Simulation summary

Calculations on Mo2 Si4 V1 Zr1 in Pmm2, No. 25 with optB88-vdW yield a formation energy of -0.16 eV per atom.
Calculations on MgTe in Fm-3m (started as P3121) with PBE+D3 yield a formation energy of -0.85 eV per atom. Measurements on MgTe (P63mc) find a formation enthalpy of -208 kJ/mol (powder, tabulated experimental enthalpy).
Calculations on Pb1 Se2 Zn1 in R3̄m, No. 166 with PET-OMAD-S (machine-learned potential) yield a formation energy of -0.45 eV per atom.
With DFT-PBEsol, we obtain for Ag1 Mo1 in P4/mmm, No. 123 a formation energy of 0.46 eV per atom.
Calculations on Ag3 Co1 in R3̄m, No. 166 with MACE-MPA-0 (machine-learned potential) yield a formation energy of 0.26 eV per atom.
Calculations on C15 ZrCo₂ in Fd3̄m, No. 227 with DFT-PBEsol (remark: doubtful: it includes the strain energy of another functional's geometry) yield a formation energy of -0.36 eV per atom. In experiments on it, the formation enthalpy is -107 kJ/mol (298 K, direct synthesis calorimetry).
Calculations on BiTiO3 in R-3c with WC (remark: doubtful: it includes the strain energy of another functional's geometry) yield a formation energy of -2.09 eV per atom.
Calculations on Sc3InGaN5 in Cm with DFT-PBE (remark: doubtful: it includes the strain energy of another functional's geometry) yield a formation energy of -1.24 eV per atom.
With rSCAN, we obtain for C1 N2 Ta1 W2 in P3m1, No. 156 (remark: doubtful: it includes the strain energy of another functional's geometry) a formation energy of -0.56 eV per atom.
Calculations on FeCo2Ni in P4/mmm with DFT (r2SCAN) (remark: doubtful: it includes the strain energy of another functional's geometry) yield a formation energy of 0.01 eV per atom.
Calculations on Cd1 O2 Zn1 in P3m1, No. 156 with DFT-PBE yield a formation energy of -1.18 eV per atom.
Calculations on Si4GeC2Sn in Cm with DFT (LDA) (remark: doubtful: it includes the strain energy of another functional's geometry) yield a formation energy of 0.46 eV per atom.
Calculations on O6 Pb2 Sn1 Zr1 in Cm, No. 8 with SevenNet-0+D3(BJ) (machine-learned potential) yield a formation energy of -2.03 eV per atom.
With revTPSS, we obtain for ScInGa2Se6 in P-3m1 (remark: doubtful: it includes the strain energy of another functional's geometry) a formation energy of -0.74 eV per atom.
With DFT-PBE, we obtain for Pd1 Se1 in F4̄3m, No. 216 a formation energy of -0.10 eV per atom.
Calculations on Ir2 O6 Pb1 Sr1 in P6̄m2, No. 187 with DFT (r2SCAN) yield a formation energy of -1.28 eV per atom.
With WC, we obtain for 6H-SiC in P6₃mc, No. 186 (initial symmetry P63mc, configuration 1) a formation energy of -0.26 eV per atom. Experiment gives it a formation enthalpy of -65.2 kJ/mol (6H, 298 K).
With DFT-PBEsol, we obtain for SrCaPb2O6 in P4/mmm (remark: doubtful: it includes the strain energy of another functional's geometry) a formation energy of -1.60 eV per atom.
With MACE-MPA-0+D3(BJ) (machine-learned potential), we obtain for Bi1 Nb1 O4 in P4̄m2, No. 115 a formation energy of -2.08 eV per atom.
Calculations on Cd1 Mg2 O4 Zn1 in P3m1, No. 156 (ordered, space group P3m1, 30% unlike pairs) with SCAN (remark: doubtful: it includes the strain energy of another functional's geometry) yield a formation energy of -2.15 eV per atom.
Calculations on BaReSbBi in I4/mmm with PW91 yield a formation energy of 0.01 eV per atom.
Calculations on ThAl2 in P6/mmm with r2SCAN+rVV10 yield a formation energy of -0.50 eV per atom. As measured, it has a formation enthalpy of -140 kJ/mol (298 K, direct synthesis calorimetry).
With DFT (r2SCAN), we obtain for Ge1 Nb1 Si1 W1 in Pmm2, No. 25 a formation energy of -0.08 eV per atom.
Calculations on Ag3 Au2 In2 Pd3 in Pm, No. 6 (ordered, space group Pm, 29% unlike pairs) with DFT-PBEsol yield a formation energy of -0.08 eV per atom.
Calculations on cubic ReO3 in Pm-3m (started as Im-3) with DFT-PBEsol yield a formation energy of -1.73 eV per atom. Measurements on ReO3 (Pm-3m) find a formation enthalpy of -610.9 kJ/mol (cubic, 298 K).
Calculations on Cd3P2 in Ia-3 with MACE-MPA-0 (machine-learned potential) yield a formation energy of -0.05 eV per atom. In the lab, Cd3P2 (P42/nmc) shows a formation enthalpy of -113 kJ/mol (298 K).
With DFT-PBEsol, we obtain for As1 Mn3 Ni3 P2 in P6̄, No. 174 (remark: not the ground state; doubtful: it includes the strain energy of another functional's geometry) a formation energy of -0.50 eV per atom.
With DFT-PBE, we obtain for C1 O2 in P6₂22, No. 180 a formation energy of -0.61 eV per atom.
Calculations on rhombohedral perovskite KNbO₃ with SevenNet-0 (machine-learned potential) yield a formation energy of -2.48 eV per atom. As measured, KNbO3 (orthorhombic perovskite, Amm2) has a formation enthalpy of -1336 kJ/mol, or -2.769 eV/atom (powder, 298 K, oxide melt solution calorimetry with thermochemical cycle).
With PET-OMAD-S (machine-learned potential), we obtain for Al1 B1 P1 Sb1 in R3m, No. 160 a formation energy of -0.09 eV per atom.
With rev-vdW-DF2, we obtain for Ga1 In7 Se7 Te1 in P3m1, No. 156 a formation energy of -0.45 eV per atom.
With AM05, we obtain for orthorhombic perovskite BaPbO₃ (initially C2/m) (remark: doubtful: it includes the strain energy of another functional's geometry) a formation energy of -1.70 eV per atom.